Calculated properties

cubic MgHf3N4 (Pm-3m), compare: mixture; LDA; band gap calculated within the local density approximation 0.00 eV
orthorhombic Ta4BTe8 (Pbam), compare: elements; LDA; band gap calculated within the local density approximation 0.00 eV
tetragonal Hf5BN4 (I4/m), compare: mixture; LDA; band gap calculated within the local density approximation 0.00 eV
CaIrCu (Imma), compare: mixture; LDA; band gap calculated within the local density approximation 0.00 eV
trigonal Li3Ni4Ge2 (P-3m1), compare: mixture; LDA; band gap calculated within the local density approximation 0.00 eV
orthorhombic Fe2CuGe2 (Pmma), compare: mixture; LDA; band gap calculated within the local density approximation 0.00 eV [experimental value: band gap = 0 eV (a metal, no gap)]